First-principles data

In5PAs2Sb2 in R3m was studied in PET-MAD-S 1.6 (machine-learned potential), where its elastic constant C44 equals 21.05 GPa, its Poisson's ratio (Hill average) equals 0.303, its Vickers hardness (empirical estimate) equals 3.515 GPa, its longitudinal speed of sound in a polycrystal equals 3.881 km/s, its transverse speed of sound in a polycrystal equals 2.064 km/s and its elastic Debye temperature equals 220.1 K.

Within GFN1-xTB (tight binding), Ga$_3$O$_6$Sc in #146 (R3 order with 50% unlike pairs) is found to have a volume of 10.1 Å³/atom.

Cu2NiSn in Amm2 (+1% biaxial strain in the (001) plane) was studied in DFT-PBEsol, where its longest distance from Sn to its first shell of neighbours equals 2.744 Å and its strain normal to the (001) plane equals -1.092 %.

Within DFT-PBE, rock-salt ZrN in Fm-3m is found to have an elastic constant C44 of 117.9 GPa, a Poisson's ratio (Hill average) of 0.253, a longitudinal speed of sound in a polycrystal of 7.909 km/s, a transverse speed of sound in a polycrystal of 4.550 km/s and an elastic Debye temperature of 653.6 K. Measurements on it find a C44 of 138 GPa (295 K, neutron scattering), a Poisson's ratio of 0.25 and a Debye temperature of 515 K (calorimetric).